Simulation summary

HSE06 gives the InGa2BAs4 (010) surface (Cm) (3.9 Å slab) an E_surf of 0.38 J/m².

r2SCAN predicts that LaAu2Ge2 (I4/mmm) has a density of states within about 0.4 eV of the Fermi energy of 0.276 states/eV per atom.

PBEsol gives a Ru-for-Nb substitution in KNaEuNbO5 (P4/nmm) (1 of 4 replaced) a lattice parameter a of 5.680 Å, a cell parameter along the c axis of 8.138 Å, a mean dopant–neighbour distance over the 5 closest atoms of 1.849 Å and a change in cell volume per atom of 0.092 %.

MGGAC predicts that a neutral H interstitial defect in CsNaC2 (Pbcm) (32-atom host supercell) has a net spin magnetisation per cell of 1 Bohr magnetons and a maximum spin magnetic moment on a single atom of 0.097 Bohr magnetons.

PBEsol predicts that neutral antisite Ca on the La sublattice in CaLa2CoO6 (R-3) (30-atom host supercell) has a density of states within about 0.4 eV of the Fermi energy of 0.398 states/eV per atom, a spin polarisation near the Fermi level of -92.57 %, a net spin magnetisation per cell of 4 Bohr magnetons and a maximum spin magnetic moment on a single atom of 1.054 Bohr magnetons.

PBEsol+D3(BJ) gives In2Ga2TeSe2S (Pm) (remark: doubtful: it includes the strain energy of another functional's geometry) a formation energy per atom of -0.42 eV/atom.

r2SCAN+D3(BJ) predicts that Hf2TaSe4Te2 (C2/m) has a formation energy per atom of -1.11 eV/atom.

HSE06 gives a P-for-Se substitution (site 4 of 8) in Cu4Ga3AlSe8 (P1) (1 of 16 replaced) a theoretical largest gap near E_F of 1.406 eV and a theoretical E_gap (HOMO-LUMO) of 0.000 eV.

HSE12s predicts that BaRh2Ge2 (I4/mmm) has a density of states within about 0.4 eV of the Fermi energy of 0.230 states/eV per atom.

LDA predicts that Fe2Si (P-3m1) has a density of states within about 0.4 eV of the Fermi energy of 0.839 states/eV per atom, a spin polarisation near the Fermi level of 3.55 % and a maximum spin magnetic moment on a single atom of 2.424 Bohr magnetons.

r2SCAN gives BaYAu2 (P4/mmm) a density of states within about 0.4 eV of the Fermi energy of 0.731 states/eV per atom.

HSE06 gives Hf4Ti2Si3Ge (Cm) a theoretical band gap of 0.00 eV.

r2SCAN gives a Cl-for-Se substitution in Al2TeSe4 (I4/m) (1 of 16 replaced) a net spin magnetisation per cell of 0.999 Bohr magnetons and a maximum spin magnetic moment on a single atom of 0.397 Bohr magnetons.

HSE06 predicts that the LaFeIrSi2 (100) surface (I-4m2) (6.1 Å slab) has a density of states within about 0.2 eV of the Fermi energy of 0.349 states/eV per atom, a spin polarisation near the Fermi level of 25.62 % and a maximum spin magnetic moment on a single atom of 2.916 Bohr magnetons.

optB88-vdW gives NbIr2Rh (P4/mmm) a density of states within about 0.4 eV of the Fermi energy of 0.505 states/eV per atom, a polycrystalline shear modulus in the Voigt-Reuss-Hill approximation of 180.2 GPa, an E_Hill of 449.1 GPa, an elastic constant C11 of 481.8 GPa, an elastic constant C12 of 191.6 GPa and an elastic constant C13 of 208.8 GPa.

EAM (force field) predicts that Ta5Mo2 (I4/mmm) has a bulk modulus B_0 of 205 GPa.

r2SCAN+D3(BJ) predicts that a sheet of HfSSe (C2/c) (2 layers) has an ionization energy of 6.21 eV.

r2SCAN gives a neutral Pt vacancy (site 4 of 4) in Mg2Pt9Ni (P4/mmm) (48-atom cell) (remark: doubtful) a net spin magnetisation per cell of 5.421 Bohr magnetons.

PBEsol predicts that neutral antisite Ba on the Hg sublattice in BaSrHgSn (F-43m) (32-atom host supercell) (remark: doubtful: the moment doesn't fit the electron count, so bands are partly filled on this k-mesh) has a net spin magnetisation per cell of 0.565 Bohr magnetons and a maximum spin magnetic moment on a single atom of 0.026 Bohr magnetons.

TASK predicts that CeScSb (I4/mmm) has a magnetic moment of 1.03 μB per atom.

r2SCAN+SOC gives Zr5Sn3C (P6_3/mcm) a density of states within about 0.4 eV of the Fermi energy of 0.521 states/eV per atom.

PBEsol predicts that VFe2Pt3 (P4/mmm) has an atomic volume of 13.5 Å³/atom.

HSE06 predicts that the CoPdNi4 (11-20) surface (P3m1) (5.1 Å slab) (remark: doubtful: the run may have ended in a false, metastable or unconverged electronic or spin state) has a magnetic moment of 1.02 μB per atom.

PBEsol gives the MnFe3 (0001) surface (P6_3/mmc) (3.9 Å slab) (remark: doubtful) an E_surf of 3.10 J/m².

HSE06+D3(BJ) gives Bi substituting for Se (site 7 of 7) in Hf3ZrSSe7 (P3m1) (1 in 21) a theoretical E_gap (HOMO-LUMO) of 0.000 eV.

BEEF-vdW gives skutterudite SrPt4Ge12 a density of states within about 0.4 eV of the Fermi energy of 0.507 states/eV per atom.

LDA predicts that the (11-20) surface of Ti4InGeN2 (P-6m2) (7.6 Å film) has a work function φ of 3.66 eV.

sX-LDA predicts that the MgPbSe2 (11-20) surface (R3m) (8.0 Å slab) has an ionization energy of 5.24 eV.

r2SCAN gives Sr2Ag (I4/mcm) a lattice parameter a of 7.909 Å, a cell parameter along the c axis of 7.333 Å, a ρ_calc of 4.100 g/cm³, a mean nearest-neighbour distance of 3.429 Å and a minimum nearest-neighbour distance of 3.429 Å.

PET-MAD-S 1.6 (machine-learned potential) gives the (100) surface of ZrPd5Ag2 (I4/mmm) (4.0 Å film) an E_surf of 1.62 J/m².

r2SCAN gives a neutral O vacancy defect (site 1 of 7) in strontium pyrovanadate (Sr2V2O7) (P-1) (44-atom host supercell) a net spin magnetisation per cell of 2 Bohr magnetons and a maximum spin magnetic moment on a single atom of 0.677 Bohr magnetons.

HSE06 predicts that the (100) face of bismuth manganite (BiMnO3) (Pnma) (11.2 Å slab) has a theoretical band gap of 1.54 eV. As measured, bulk BiMnO3 (monoclinic distorted perovskite, C2/c) has a band gap of 0.9 eV (powder, soft X-ray emission and absorption).